hybrid DFT (HSE06) gives ordered Sr$_{0.5}$Ca$_{0.5}$SnO$_3$ (#121) a computed smallest valence-to-conduction band gap at the same k-point of 3.319 eV.
DFT (r2SCAN) predicts that In$_4$AgNi (#97) has a formation energy from the elements of 0.0 eV per atom.
DFT (r2SCAN) predicts that LiAuSb (P42/mmc) has an electronic DOS in a window of about ±0.4 eV centered on the Fermi energy of 0.377 states/eV per atom and an energy relative to the F-43m ordering of 67.70 meV per atom.
Experiment gives HgSe (F-43m) a volume of 27.98 Å³/atom (diffraction). DFT (PBE) predicts that HgSe (#154) has a V/N of 30 Å^3/atom.
Measurements on Cd0.5Zn0.5S0.5Se0.5 (wurtzite, P63mc) find a band gap of 2.45 eV (film, 300 K, optical transmission). HSE06@PBE gives ordered Cd$_{0.5}$Zn$_{0.5}$S$_{0.5}$Se$_{0.5}$ (#160) a computed smallest valence-to-conduction band gap at the same k-point of 2.129 eV.
DFT (PBE) predicts that CoRu$_4$SiP$_2$ (#55) has a cell length a of 5.221 Å, a cell parameter along the b axis of 10.51 Å and a cell length c of 3.812 Å.
SevenNet-l3i5+D3(BJ) (machine-learned potential) predicts that BiLi$_2$H$_5$ (#87) (remark: doubtful: it relaxed to a cell whose proportions differ from the given one's by over 8%) has a formation energy from the elements of 0.2 eV per atom.
Measurements on unstrained Si3N4 (c (cubic), Fd-3m) find a band gap of 4.8 eV. PBE0@PBE gives willemite-II Si$_3$N$_4$ (under biaxial strain of -1.2% in the (111) plane) a computed smallest valence-to-conduction band gap at the same k-point of 6.416 eV.